Calculated properties

Crystal	Symmetry	System	Theory	Remark	Result	observed
BeCl2	P-3m1	-	HSE06@PBE	-	computed band gap 7.19 eV	-
bcc Mo	-	+2.4% uniaxial strain along [111]	EAM (force field)	-	volume 15.8 Å³/atom	unstrained Mo (Im-3m): volume 15.58 Å³/atom (diffraction)
NaCdO2	R-3m	-	PBEsol	-	energy of formation -0.97 eV/atom	-
Fe4Co3Ni	Pmm2, no. 25	+2% biaxial strain in the (010) plane, other dimensions held	PBEsol	-	mean distance to the nearest neighbour 2.470 Å; shortest distance from Ni to its first shell of neighbours 2.457 Å; longest distance from Ni to its first shell of neighbours 2.573 Å	-
LaSb2	Cmce, no. 64	-	PBEsol	doubtful	density of states within about 0.4 eV of the Fermi level 0.398 states/eV per atom	-
Ca4Co4GeSi2	Cmcm, no. 63	-	PBE	-	net moment 0.00 μB/atom	-
CsRbCl8	Pc	+1.5% biaxial strain in the (100) plane, other dimensions held	PBE	-	energy relative to the unstrained cell -0.893 meV/atom; mean in-plane stress, positive in tension 0.188 GPa	-
InY2AlN4	P-4m2	-	SCAN	-	mean electron mass 0.20 m_e	-
GaSe	-	freestanding sheet	optB88-vdW	-	hole mass (harmonic mean over directions) 2.270 m_e	-
cubic perovskite KNiF3	Pm-3m	+1.2% uniaxial strain along [110]	PBEsol+U	-	net moment 0.00 μB/atom	-
L12 NbCo3	-	-	PBEsol	-	bulk modulus 263 GPa	-
Au3Cu3Sn2	Pmm2, no. 25	-	MACE-MPA-0 (machine-learned potential)	without LO-TO splitting	top optical phonon 181 cm-1	-